Within r2SCAN, CdNb15N16 [Fmm2, #42] is found to have a ΔEf of -1.2 eV atom⁻¹.

Within r2SCAN+rVV10, the (010) surface of CsTeF5 [Pbcm] is found to have a surface formation energy of 0.2 J m-2.

pyrochlore praseodymium zirconate was studied in HSE06 (remark: 4f levels left out), where its theoretical E_gap equals 5.3 eV.

Within r2SCAN+rVV10, against HSE06's band edges, a F interstitial in ordered Mg0.75Hg0.25Te [P-43m, #215] is found to have a position of the defect's donor level below E_CBM of 1.54 eV, an acceptor level above the VBM of 0.45 eV and an ionisation energy of the defect's deepest level with respect to the closer band edge of 0.45 eV.

An O interstitial in CdGa4Sb4S [R3m, #160] was studied in r2SCAN+rVV10, against HSE06's band edges, where its acceptor level above the VBM equals 0.46 eV and its ionisation energy of the defect's deepest level with respect to the closer band edge equals 0.30 eV.

Within band alignment in G0W0 (on r2SCAN's bands), the (001) surface plane of KGaSb4 [Pnma, #62] (remark: from the mean of two faces 1.3 eV apart) is found to have a quasiparticle ionisation energy (IE) from G_0W_0 of 4.46 eV, an electron affinity χ at the G_0W_0 level of 3.55 eV, a G0W0 driving force for photocatalytic hydrogen evolution at pH 7 of 0.47 eV, a G0W0 driving force for oxygen evolution at pH 7 of -0.79 eV and a lower of the G0W0 driving forces for HER and OER on the most stable facet at pH 7 of -0.79 eV.

ordered Mg0.0625Cd0.4375Zn0.5Se0.5S0.5 [P1, #1] was studied in G0W0 with spin-orbit coupling, where its theoretical E_gap equals 2.0 eV.

The (0001) surface plane of Ti3Zn [P6_3/mmc, #194] was studied in r2SCAN, where its WF equals 4.4 eV.

V6Fe7 [R-3m, #166] was studied in r2SCAN, where its magnetic moment per atom equals 0.6 μ_B/atom.

Within r2SCAN, ordered Mg0.75Cd0.25 [P6_3/mmc, #194] is found to have a ρ_calc of 3.60 g/cc, an E_hull (compound itself excluded from the hull) of -8 meV/atom, a cohesive energy per atom of 1.63 eV atom⁻¹ and a DOS at EF of 0.28 per eV per atom.

LiAg3 [Pm-3m, #221] was studied in r2SCAN, where its average volume per atom equals 17 Å³/atom.

LiLaBi [P63/mmc] was studied in r2SCAN+rVV10, where its ρ_calc equals 7.30 g/cc, its E_hull (compound itself excluded from the hull) equals 6 meV/atom, its cohesive energy per atom equals 3.70 eV atom⁻¹ and its DOS at EF equals 0.65 per eV per atom.

The (010) surface of YFe [Cmcm] was studied in r2SCAN, where its surface formation energy equals 0.9 J m-2.

Within r2SCAN, inverse spinel zinc orthostannate [Imma, #74] is found to have an electronic dielectric permittivity εel (r2SCAN meta-GGA) of 4.08. Experimentally, Zn2SnO4 (Fd-3m) has an electronic permittivity of 4.06 (film, optical reflectance).

Within HSE06, Sc2Te5O13 [P-1, #2] is found to have a theoretical E_gap of 4.1 eV.

Within r2SCAN+rVV10, La3HgBr3 [Pm-3m, #221] is found to have a magnetic moment per atom of 0.0 μ_B/atom.

Mg15MnSi8O32 [R-3m] was studied in r2SCAN0, where its ΔEf equals -3.0 eV atom⁻¹.

Within r2SCAN, the (010) surface plane of Mn5Si [C2/m, #12] is found to have a WF of 4.3 eV.

Within r2SCAN, the (100) surface of Pb3SiO5 [P21] is found to have a surface formation energy of 0.4 J m-2.

Within r2SCAN, Sr5Si2N6 [C2/c, #15] is found to have a shear modulus μ of 42 GPa and a modulus of elasticity of 108 GPa.

Within RPBE, the (10-11) surface plane of AlB2-type hafnium diboride [P6/mmm, #191] (remark: on (10−11), C next to Hf, H to B and Hf) is found to have an activation barrier Ea for dissociating gaseous CH4 on the surface, calculated with the RPBE functional of 1.057 eV, a CH4 dissociation TS energy (RPBE) of 1.06 eV and a dissociative chemisorption energy of CH4 with fragments on neighbouring sites at the RPBE level of 0.29 eV.

Within r2SCAN+rVV10 with the RPA's correction, a neutral O-site vacancy in scheelite-type calcium molybdate [I4_1/a, #88] is found to have a RPA-corrected vacancy formation energy of the most electronegative element of 5.18 eV.

The (210) surface of TiMoGe [Pnma] was studied in r2SCAN, where its surface formation energy equals 1.9 J m-2.

The (100) surface plane of Mg8Pt4B [Fd-3m, #227] was studied in r2SCAN, where its surface formation energy equals 1.3 J m-2.

Interstitial Li in Sr3Ga3SbSi2O14 [P321] was studied in r2SCAN, against HSE06's band edges, where its position of the defect's donor level below E_CBM equals 0.84 eV, its acceptor level above the VBM equals 4.87 eV and its ionisation energy of the defect's deepest level with respect to the closer band edge equals 0.84 eV.

Within RPBE, Pd5Te [C2/m, #12] is found to have a H adsorption energy (RPBE) of -0.39 eV, a *OOH adsorption energy ΔE from RPBE of 4.037 eV and a relative adsorption energy Ead(H) − Ead(OOH) at the RPBE level of -4.43 eV.

Within HSE06, BiAl2Se4 [P4/nnc, #126] is found to have a theoretical smallest direct gap of 3.06 eV and a theoretical band-gap energy (incl. SOC) of 2.13 eV.

Within r2SCAN, an As interstitial in Pt2Te [P6_3/mmc, #194] (remark: sensitive to the k-mesh, with the framework broken) is found to have a binding energy Eb of one inserted As atom of -0.85 eV.

Ag2MgGeSe4 [I-4, #82] was studied in HSE06, where its theoretical E_gap equals 1.6 eV.

Within r2SCAN, ordered TaW2.5Mo2.5 [C2/m, #12] is found to have a ΔEf of -0.1 eV atom⁻¹.

A neutral O vacancy in Nd4Cu2O7 [C2/m] was studied in r2SCAN (remark: 4f moments left out), where its vacancy-induced change in total magnetic moment equals 0.00 Bohr magnetons.

Within r2SCAN+rVV10, NaH2As3O9 [P-1] is found to have an average volume per atom of 11 Å³/atom. When it is measured, the volume is 11.56 Å³/atom (diffraction).